## LiLaPbP2 (Pmmm)
revTPSS results
average DOS within approximately ±0.2 eV of the Fermi level: 0.281 states/eV per atom

## double perovskite Ba2FeMoO6 (Fm-3m)
SCAN results
average DOS within approximately ±0.2 eV of the Fermi level: 0.175 states/eV per atom
DOS spin polarization near E<sub>F</sub>: -100 %
largest on-site spin moment: 3.861 μB
experimental value: ordered moment = 4.1 μB (for Fe, give or take 0.1, at 10 K, by neutron diffraction, on a powder)

## tetragonal MnFeNi<sub>6</sub> (P4/mmm)
WC results
average DOS within approximately ±0.2 eV of the Fermi level: 0.743 states/eV per atom
DOS spin polarization near E<sub>F</sub>: -38.08 %
largest on-site spin moment: 3.252 μB

## cubic NbMo (Pm-3m)
PBE results
average DOS within approximately ±0.2 eV of the Fermi level: 0.604 states/eV per atom
average Fermi velocity: 8.199 10⁵ m/s

## rhombohedral Mo<sub>4</sub>CoNi (R-3m)
PBE results
average DOS within approximately ±0.2 eV of the Fermi level: 1.273 states/eV per atom
DOS spin polarization near E<sub>F</sub>: 0.47 %

## orthorhombic HfSi<sub>2</sub> (Fddd)
r2SCAN results
average DOS within approximately ±0.2 eV of the Fermi level: 0.286 states/eV per atom
melting temperature: 1649 K
experimental value: HfSi2 (Cmcm): melting point = 1543 °C (incongruent)

## orthorhombic IrMoO<sub>5</sub> (Amm2), (001) biaxial strain, ε = +3.6%
r2SCAN results
average DOS within approximately ±0.2 eV of the Fermi level: 0.303 states/eV per atom
average of the two in-plane principal stresses (tension taken as positive): 16.86 GPa

## cubic NiGe (P2<sub>1</sub>3)
LDA results
average DOS within approximately ±0.2 eV of the Fermi level: 0.365 states/eV per atom
energy difference ΔE with respect to the Pnma phase: 173.2 meV atom⁻¹

## bcc Ni
PBEsol results
average DOS within approximately ±0.2 eV of the Fermi level: 1.815 states/eV per atom
average Fermi velocity: 2.476 10⁵ m/s
DOS spin polarization near E<sub>F</sub>: -61.62 %
largest on-site spin moment: 0.551 μB
energy relative to fcc: 104.1 meV atom⁻¹
experimental value: Ni (fcc, Fm-3m): ordered moment = 0.6 μB (for Ni, 0 K, neutron diffraction)

## trigonal Si<sub>2</sub>GeSn (P3m1), +1.5% strain applied along the [0001] axis
LDA results
average DOS within approximately ±0.2 eV of the Fermi level: 0.111 states/eV per atom
strain energy E<sub>s</sub>: 2.272 meV atom⁻¹
σ<sub>uniaxial</sub> (tensile > 0): 2.079 GPa

## HfTe2 (P-3m1)
optB88-vdW results
average DOS within approximately ±0.2 eV of the Fermi level: 0.195 states/eV per atom
average Fermi velocity: 3.745 10⁵ m/s
G<sub>H</sub>: 18.20 GPa
Hill Young's modulus E<sub>H</sub>: 44.40 GPa
c<sub>11</sub>: 76.46 GPa
c<sub>12</sub>: 15.87 GPa

## Hf2ZrNbN4 (P2/m), +1.2% biaxial strain in the (001) plane
PBE results
average DOS within approximately ±0.2 eV of the Fermi level: 0.377 states/eV per atom
strain energy E<sub>s</sub>: 4.582 meV atom⁻¹
average of the two in-plane principal stresses (tension taken as positive): 5.208 GPa

## hexagonal TiS (P6<sub>3</sub>/mmc)
PBE results
average DOS within approximately ±0.2 eV of the Fermi level: 0.626 states/eV per atom

## cubic CuLi<sub>2</sub>Sb (Fm-3m)
SCAN results
average DOS within approximately ±0.2 eV of the Fermi level: 0.314 states/eV per atom
average Fermi velocity: 6.962 10⁵ m/s

## Cu, external pressure of 6 GPa
PBEsol results
average DOS within approximately ±0.2 eV of the Fermi level: 0.290 states/eV per atom
average Fermi velocity: 11.08 10⁵ m/s
melting temperature: 1644 K
experimental value: Cu (fcc, Fm-3m) at ambient pressure: melting point = 1083 °C, or 1356 K (in vacuum)

## monoclinic MoSn<sub>2</sub>S<sub>6</sub> (C2/m), -2% strain applied along the [100] axis
r2SCAN+rVV10 results
average DOS within approximately ±0.2 eV of the Fermi level: 0.213 states/eV per atom
DOS spin polarization near E<sub>F</sub>: 43.70 %
largest on-site spin moment: 1.535 μB